DFT results

1. Pd14ZnAl [P4/mmm], Ni substituting for Pd (site 1 of 5), 1 in 28: r2SCAN lattice parameter a 5.502 Å, c-axis length 7.731 Å, avg. dopant–NN distance (12 neighbors) 2.738 Å, relative change in volume per atom -0.872 %
2. Pt3Al [I4/mcm], Nb substituting for Al, 25% Nb: r2SCAN (remark: doubtful: the cell's symmetry or starting geometry may have kept it from a lower structure) lattice parameter a 5.535 Å, c-axis length 7.815 Å, avg. dopant–NN distance (12 neighbors) 2.762 Å, relative change in volume per atom 1.447 %
3. monoclinic TbHO2: PBEsol lattice parameter a 4.297 Å, cell parameter along the b axis 3.632 Å, c-axis length 5.973 Å, theoretical density 7.213 g/cm³, mean distance to the closest neighbouring atom 1.625 Å, conventional-cell β 108.6 °; vs experiment: a = 6.04, b = 3.69, c = 4.33 Å (X-ray diffraction, on the paper's own axes), density 6980 kg/m³, or 6.98 g/cm³ (monoclinic)
4. ZnAuHf4N2 [P-6m2, hexagonal]: r2SCAN lattice parameter a 3.234 Å, c-axis length 13.86 Å, theoretical density 13.29 g/cm³, mean distance to the closest neighbouring atom 2.407 Å, minimum distance between any two atoms 2.241 Å